ordered Si₀.₅Ge₀.₅ [#160], (112̄0) biaxial strain, ε = +1% by GFN1-xTB (tight binding) (remark: doubtful: the gap is so narrow that the bands may be inverted) => harmonic average of the effective mass of holes over crystal directions 0.165 m₀
barium germanide (Ba₂Ge) [#62], uniaxial strain ε = +1% along [100] by DFT-PBE => atomic volume 40.0 Å^3/atom [experiment: unstrained Ba2Ge (Pnma): volume 38.42 Å³/atom (diffraction)]